Computed values

When F1 N1 S1 (P-421c, no. 114) (at 4 GPa) is calculated with r2SCAN+D3(BJ) (remark: without LO-TO splitting), the top optical phonon is 1173 cm⁻¹.

When Al1 Cl6 Cs2 K1 (Fm-3m, no. 225) is calculated with r2SCAN+D3(BJ) (remark: without LO-TO splitting), the top optical phonon is 345 cm⁻¹.

We ran HISS on Mg2 Rh1 (C2/c, no. 15) (remark: without LO-TO splitting) and found that its top optical phonon is 385 cm⁻¹.

We ran rVV10 on Br1 F4 I3 Pb4 (I4mm, no. 107) (remark: without LO-TO splitting) and found that its top optical phonon is 258 cm⁻¹.

We ran optB88-vdW on C1 F2 N2 Sr2 (P-3m1, no. 164) (-1% uniaxial strain along [1-100]) (remark: without LO-TO splitting) and found that its top optical phonon is 2073 cm⁻¹.

When Nb1 O6 Sc1 Sr2 (C2/m, no. 12) is calculated with PBEsol (remark: without LO-TO splitting), the top optical phonon is 806 cm⁻¹.

We ran r2SCAN+rVV10 on Hf1 Mo2 Te8 W1 (C2, no. 5) (remark: without LO-TO splitting) and found that its top optical phonon is 257 cm⁻¹.

We ran PET-OMat-S (machine-learned potential) on Al2 Ni4 Sc1 Ti1 (P4/mmm, no. 123) (remark: without LO-TO splitting) and found that its top optical phonon is 341 cm⁻¹.

We ran r²SCAN on potassium cyanide (Pnma, no. 62) (remark: without LO-TO splitting) and found that its top optical phonon is 2142 cm⁻¹.

When ordered CuTe0.5S0.5 (Cmc21, no. 36) (on the lattice of Ag2TeS) is calculated with PET-OMAD-S (machine-learned potential) (remark: doubtful: a control may not isolate what it is meant to, or may not be quite as described; without LO-TO splitting), the top optical phonon is 290 cm⁻¹.

We ran PET-OMAD-S (machine-learned potential) on Al7 N1 P6 (I-4m2, no. 119) (remark: without LO-TO splitting) and found that its top optical phonon is 526 cm⁻¹.

We ran PET-OMat-S (machine-learned potential) on C1 Nb1 V2 (Cmcm, no. 63) (remark: without LO-TO splitting) and found that its top optical phonon is 533 cm⁻¹.

When Cs1 Li1 O4 Se1 (F-43m, no. 216) is calculated with r2SCAN+D4 (remark: without LO-TO splitting), the top optical phonon is 916 cm⁻¹.

We ran MACE-MPA-0 (machine-learned potential) on C5 Mo2 Si2 Ta1 (P3m1, no. 156) (remark: without LO-TO splitting) and found that its top optical phonon is 738 cm⁻¹.

When HfSiO4 (I41/amd) (-3% uniaxial strain along [110]) is calculated with PBEsol (remark: without LO-TO splitting), the top optical phonon is 1015 cm⁻¹. In experiments on unstrained HfSiO4 (I41/amd), the highest zone-centre phonon is 1022 cm⁻¹ (powder, Raman spectroscopy).

We ran r2SCAN+D3(BJ) on monoclinic NO2 (P21/c) (at 2 GPa) (remark: without LO-TO splitting) and found that its top optical phonon is 1805 cm⁻¹. In experiments on NO2 (Im-3) at ambient pressure, the highest zone-centre phonon is 1724 cm⁻¹ (Raman).

When Br4 K2 Pb1 (C2/m, no. 12) is calculated with rev-vdW-DF2 (remark: doubtful: it relaxed to a cell whose proportions differ from the given one's by over 8%; without LO-TO splitting), the top optical phonon is 137 cm⁻¹.

When Bi1 Na2 Se4 Y1 (P2/m, no. 10) (on the lattice of Na2AcBiSe4) is calculated with SOGGA11 (remark: without LO-TO splitting), the top optical phonon is 194 cm⁻¹.

We ran PET-OMAD-S (machine-learned potential) on ordered PdNi2Zn0.5Cd2.5 (I4/mmm, no. 139) (at 6 GPa) (remark: without LO-TO splitting) and found that its top optical phonon is 252 cm⁻¹.

When Al1 Cu1 Ir1 Nb1 (F-43m, no. 216) is calculated with PBEsol (remark: without LO-TO splitting), the top optical phonon is 284 cm⁻¹.

We ran HSE06 on Hf1 O6 Sn2 (P-31m, no. 162) (-1.2% uniaxial strain along [0001]) (remark: without LO-TO splitting) and found that its top optical phonon is 737 cm⁻¹.

When Cu2 Rb1 S4 V1 (Ama2, no. 40) (+2.25% shear strain between [100] and [010]) is calculated with PBEsol (remark: without LO-TO splitting), the top optical phonon is 484 cm⁻¹.

When CuAl2-type Ta2Ni (I4/mcm, no. 140) (-1.5% biaxial strain in the (001) plane) is calculated with EAM (force field) (remark: without LO-TO splitting), the top optical phonon is 292 cm⁻¹.

We ran HSE12 on lanthanum diselenide (C2/m, no. 12) (remark: without LO-TO splitting) and found that its top optical phonon is 251 cm⁻¹.

We ran PBEsol on F1 H2 Mg1 Rb1 (P4/mmm, no. 123) (+2.25% uniaxial strain along [110]) (remark: without LO-TO splitting) and found that its top optical phonon is 1054 cm⁻¹.

When orthorhombic-I zirconium oxide (Pbca, no. 61) is calculated with r²SCAN (remark: without LO-TO splitting), the top optical phonon is 786 cm⁻¹. Measurements on ZrO2 (monoclinic, P21/c) find a highest zone-centre phonon of 753 cm⁻¹ (powder, Raman spectroscopy).

When WRu2Ni (P4/mmm) (+2% uniaxial strain along [001]) is calculated with PBEsol (remark: without LO-TO splitting), the top optical phonon is 232 cm⁻¹.

We ran SevenNet-l3i5 (machine-learned potential) on Pb4 S3 Se2 Sn1 (Imm2, no. 44) (remark: without LO-TO splitting) and found that its top optical phonon is 208 cm⁻¹.

We ran PBEsol on ScGaSb2S6 (Pm) (remark: without LO-TO splitting) and found that its top optical phonon is 366 cm⁻¹.

When TaPt5 (C2/m) is calculated with PBEsol (remark: without LO-TO splitting), the top optical phonon is 180 cm⁻¹.

We ran r²SCAN on Cd1 O6 Sn1 Te1 (P312, no. 149) (remark: without LO-TO splitting) and found that its top optical phonon is 684 cm⁻¹.

We ran PBEsol on Ca2AgGa (P4/mmm) (remark: without LO-TO splitting) and found that its top optical phonon is 199 cm⁻¹.